Simulation summary

Within PBE, ordered CuTa$_{0.5}$Nb$_{0.5}$O$_{3}$ (R3) is found to have a calculated E$_{g}$^dir of 0.541 eV. ordered Mg$_{0.5}$Zn$_{0.5}$F$_{2}$ (Cmmm) (ε$_{biax}$ = -2.25% in the (001) plane) was studied in GW (G0W0@PBE), where its calculated E$_{g}$^dir equals 9.295 eV. RbZn$_{4}$As$_{3}$ (P4/mmm) (under biaxial strain of +1.5% in the (001) plane, other dimensions fixed) was studied in r2SCAN (remark: doubtful: the gap is so narrow that the bands may be crossed or inverted), where its calculated E$_{g}$^dir equals 0.138 eV. Experimentally, unstrained RbZn4As3 (P4/mmm) has a band gap of 0.58 eV (polycrystal, Arrhenius fit of intrinsic resistivity above 595 K). Within HSE03, ordered W$_{0.25}$Mo$_{0.75}$S$_{2}$ (Cm) (+0.5% uniaxial deformation along [001]) is found to have a calculated E$_{g}$^dir of 1.921 eV. BaAg$_{2}$SnS$_{4}$ (I222) was studied in WC, where its calculated E$_{g}$^dir equals 0.982 eV. Within revPBE+D3, BiSbSe$_{2}$Te (R3m) (ε$_{biax}$ = +1.5% in the (0001) plane) is found to have a calculated E$_{g}$^dir of 0.335 eV. When unstrained BiSbSe2Te (tetradymite solid solution, R-3m) is measured, the band gap is 0.3 eV (77 K, scanning tunneling spectroscopy). Within HSE06@PBE, As2Sb2SeTe5 (Pm) is found to have a calculated E$_{g}$^dir of 0.669 eV. InGaN2 (P3m1) (at 8 GPa) was studied in WC, where its calculated E$_{g}$^dir equals 0.351 eV. As measured, In0.5Ga0.5N (alloy, wurtzite, P63mc) has a band gap of 1.75 eV (film, 295 K, optical absorption). Within HSE06@PBE, NaAgBr2 (P3m1) (on the lattice of NaAgCl2) is found to have a calculated E$_{g}$^dir of 3.242 eV. Within HSE06, BaGaGeH (P3m1) is found to have a calculated E$_{g}$^dir of 0.843 eV. Within LDA, GaAlSb2 (Pmc21) is found to have a calculated E$_{g}$^dir of 0.440 eV. Within HSE06@PBE, SiO2 (P6222) (+3% biaxial strain in the (10-10) plane) is found to have a calculated E$_{g}$^dir of 7.263 eV. In experiments on unstrained SiO2 (P42/mnm), the optical gap is 8.75 eV (single crystal, 290 K, optical absorption threshold). Within PBEsol, RbHClF (Ima2) is found to have a calculated E$_{g}$^dir of 5.068 eV. Within PBEsol, Al$_{3}$As$_{2}$Sb (Imm2) is found to have a calculated E$_{g}$^dir of 1.054 eV. Within GW (G0W0@PBE), berndtite (SnS$_{2}$) (P-3m1) (ε$_{biax}$ = -0.8% in the (0001) plane) is found to have a calculated E$_{g}$^dir of 2.669 eV. Experimentally, unstrained SnS2 (CdI2 type (C6), P-3m1) has a smallest direct gap of 2.88 eV (direct transition, optical absorption). Within HSE06, 2H-ScCuO$_{2}$ (remark: doubtful: the step to a band edge, which was taken from another method's bands, may not hold here) is found to have a calculated E$_{g}$^dir of 3.875 eV. As measured, ScCuO2 (3-layer polytype, R-3m) has an optical gap of 3.88 eV (powder, UV-vis absorption spectra). Within r2SCAN, Ga4AsSb3 (P-43m) (remark: doubtful: the gap is so narrow that the bands may be crossed or inverted) is found to have a calculated E$_{g}$^dir of 0.295 eV. Experiment gives GaAs0.25Sb0.75 (alloy, F-43m) a band gap of 0.68 eV (polycrystal, 300 K, optical). ordered SnS$_{1.25}$Se$_{0.5}$Te$_{0.25}$ (Cm) was studied in PBE (remark: doubtful: the gap is so narrow that the bands may be crossed or inverted), where its calculated E$_{g}$^dir equals 0.111 eV. Sb$_{2}$S$_{3}$ (P6$_{1}$) (at p = 2 GPa) was studied in SCAN, where its calculated E$_{g}$^dir equals 1.254 eV. Experimentally, Sb2S3 (Pnma) at ambient pressure has a smallest direct gap of 1.72 eV (single crystal, optical absorption). Within LDA, Ge is found to have a calculated E$_{g}$^dir of 0.301 eV. Cs2Pb2Cl3I3 (P-4m2) was studied in HSE06@PBE, where its calculated E$_{g}$^dir equals 2.457 eV. Within HSE06@PBE, CdGe$_{2}$I$_{6}$ (P-3m1) is found to have a calculated E$_{g}$^dir of 2.689 eV. ordered Sc$_{0.75}$In$_{0.25}$N (C2/m) (ε$_{biax}$ = -0.5% in the (001) plane) was studied in PBE, where its calculated E$_{g}$^dir equals 1.464 eV. A sheet of Mo2SSe3 (+2% uniaxial strain along a shortest lattice vector) was studied in HSE06, where its calculated E$_{g}$^dir equals 1.908 eV. Within HSE06, PbMg2Se3 (P-3m1) is found to have a calculated E$_{g}$^dir of 1.906 eV. Within PBE, orthorhombic PbCl$_{2}$ (under biaxial strain of +2.25% in the (010) plane, other dimensions fixed) is found to have a calculated E$_{g}$^dir of 3.813 eV. As measured, unstrained PbCl2 (orthorhombic, Pnma) has a band gap of 4.86 eV (5 K, from n=1 and n=2 excitons, assumed hydrogenic, exciton series). Within PBE+D3(BJ), AgSbO$_{2}$ (P4mm) is found to have a calculated E$_{g}$^dir of 1.063 eV. Within r2SCAN+D3(BJ), ordered In$_{0.75}$Ga$_{0.25}$Te (P3m1) (ε$_{biax}$ = -3% in the (0001) plane) is found to have a calculated E$_{g}$^dir of 1.227 eV. Within HSE06@PBE, a sheet of Bi$_{2}$Se$_{2}$Te is found to have a calculated E$_{g}$^dir of 1.966 eV. Within GLLB-SC, ordered Mg$_{0.5}$Hg$_{0.5}$Se (R3m) (at p = 4.5 GPa) is found to have a calculated E$_{g}$^dir of 1.188 eV. Within HSE06@PBE, ordered Si$_{0.5}$Ge$_{0.5}$ (P3m1) (sheared by +2.25% between the [1-100] and [0001] axes) is found to have a calculated E$_{g}$^dir of 1.099 eV. Within r2SCAN, SnC (P6$_{3}$/mmc) is found to have a calculated E$_{g}$^dir of 0.329 eV.